First-principles data

- InAl₃O₆ in No. 146: HSE06 calculated band gap 5.22 eV
- IrWS in Pmn21: LDA volume 16.9 Å³ per atom
- cesium nickel chloride in No. 194, ε_[0001] = -1.2%, uniaxial: r2SCANh calculated band gap 3.65 eV [measured: unstrained CsNiCl3 (P63/mmc): optical gap = 3.51 eV (powder, diffuse reflectance)]
- Mg₂CdZnS₄ in No. 156, using the Mg₂CdZnSe₄ cell parameters: PBEsol bulk modulus 32 GPa